DFT results

KSi2 (0001) in P-3m1 by r2SCAN+rVV10 → surface energy σ 0.57 J/m²
orthorhombic SiP2 in Pnma by r2SCAN → cell volume per atom 21.5 Å³/atom; vs experiment: SiP2 (Pa-3): volume = 15.28 Å³/atom (diffraction)
WReAlSi in P4/nmm, (001) surface, slab: large by RPBE → DFT-RPBE adsorption energy E_ads of H -0.33 eV
V2W (02-21) in P-3m1 by r2SCAN → surface energy σ 3.04 J/m²
Ta2CN in I41/amd, (105) surface by r2SCAN → surface energy σ 1.92 J/m²
Be5Ge2Si3N10 in Pna21 by r2SCAN → formation enthalpy -1.14 eV per atom
GeB4O7 in Pmn21, start: r²SCAN by G0W0 from r2SCAN → minimum direct band gap E_g (G0W0 on r2SCAN) 7.50 eV, r2SCAN-based G0W0 direct–fundamental gap difference 0.68 eV
CdAlSbS in R3m by r2SCAN → high-frequency dielectric constant ε_∞ (r2SCAN) 7.62
Nb2WSi2 in P4/mbm, interstitial O by r2SCAN → O binding energy (one added atom) 1.48 eV, excess volume of the cell with one added O atom over the pristine cell 6.9 Å³, O-induced change in net cell magnetic moment (one atom added) 0.00 μ_B
FePt3Sb3As3Te2 in P21 by HSE06 → calculated bandgap 0.48 eV
LiInHfZrS6 in C2 by r2SCAN+rVV10 → modulus of rigidity 25 GPa, Young's modulus of elasticity 61 GPa
Zr3Pt2CuIn2Sb in Cm by r2SCAN → magnetic moment per atom 0.00 μB/atom
Y3ScO6 in R3 by G0W0 from r2SCAN → calculated fundamental band gap from G₀W₀ 6.82 eV
Gd7Cu16MgO32 in P1 by r2SCAN+U (remark: the magnetic order is undecided) → magnetic moment per atom 1.00 μB/atom
PdPt3Sn4S4 in Pca21 by r2SCAN+rVV10 → formation enthalpy -0.65 eV per atom
CuSi2N3 in Cc by r2SCAN → cell volume per atom 9.7 Å³/atom